r²SCAN gives Sc6As5Se (space group C2/m) a shear modulus of 64 GPa and a Young's modulus of 155 GPa.
Experiment gives Cs3Nb2S11 (P21/c) a volume of 29.50 Å³/atom (diffraction). r2SCAN+rVV10 gives Cs3Nb2S11 (space group P21/c) a volume of 29.1 Å³/atom.
r²SCAN gives MoO6Ra3 (space group Fm-3m) a magnetic moment of 0.00 μB/atom.
r2SCAN, at 300 K with vibrations gives CrFe2As6 (space group P2/m) a volume at 300 K with vibrations by r2SCAN of 16.22 Å³ per atom.
r²SCAN gives an ordered Sc1.5Al0.5N(10-10) slab (space group P63/mmc) a surface energy of 1.38 J/m2.
r²SCAN gives As4MgRh6 (space group P-6m2) a magnetic moment of 0.00 μB/atom.
r²SCAN predicts that BeCdS2 (space group I-42d) has a formation energy of -0.98 eV/atom.
Eliashberg theory (on r2SCAN's linear response, with PBEsol's spin-orbit correction) predicts that AsTe4Y5 (space group I4/mmm) has a Sommerfeld coefficient γ in r2SCAN, with any correction for spin-orbit coupling of 13.84 mJ/(mol K²), a superconducting temperature by anisotropic Eliashberg theory in r2SCAN, with any correction for spin-orbit coupling of 0.5 K, an electron-phonon coupling λ of 0.42, a superconducting temperature by isotropic Eliashberg theory in r2SCAN, with any correction for spin-orbit coupling of 0.3 K, a London penetration depth without defects in r2SCAN, with any correction for spin-orbit coupling of 64 nm and a coherence length without defects in r2SCAN, with any correction for spin-orbit coupling of 2122 nm.
r²SCAN gives a FePtZr4(112) slab (space group I422) a surface energy of 1.92 J/m2.
PBEsol gives In3N2Y7 (space group Cmmm) a magnetic moment of 0.00 μB/atom.
Measurements on LuAlO3 (Pnma) find a thermal conductivity of 11 W/(m K) (perovskite, single crystal, 298 K, undoped, approximate average of literature data). Boltzmann equation in the hybrid HSE06 predicts that LuAlO3 (space group Pnma) has a share of the lattice thermal conductivity that is tunnelling between modes at 300 K by the Boltzmann equation in HSE06 of 4.92 %, a ratio of the best direction's lattice thermal conductivity to the worst's at 300 K by the Boltzmann equation in HSE06 of 1.13, a lattice thermal conductivity in its worst direction at 300 K by the Boltzmann equation in HSE06 of 9.79 W/(m K), a mean width of the phonons, as a share of their frequency, at 300 K by the Boltzmann equation in HSE06 of 1.45 % and a mean lattice thermal conductivity in HSE06 at 300 K of 10.6 W/(m K).
r²SCAN predicts that Al6Fe5 (space group Immm) has a shear modulus of 79 GPa and a Young's modulus of 198 GPa.
In experiments on P2SiZn (I-42d), the bulk modulus is 97.5 GPa (powder). r²SCAN gives chalcopyrite P2SiZn (space group I-42d) a bulk modulus of 94 GPa.
When O3RbV (Pbcm) is measured, the band gap is 3.1 eV (powder, 295 K, diffuse reflectance). HSE06 gives O3RbV (space group Pbcm) a theoretical least direct gap of 4.83 eV, a density of 3.42 g/cm³ and an energy above competing phases of -24 meV/atom.
r²SCAN predicts that Cu2InAlSeS3 (space group P1) has a theoretical least direct gap of 1.03 eV.
an optimally tuned hybrid (PBE-based, with a spin-orbit correction) predicts that Ag2AlBSe4 (space group I-4) has a theoretical excess of the least direct gap over the band gap, by the optimally tuned hybrid of 0.00 eV.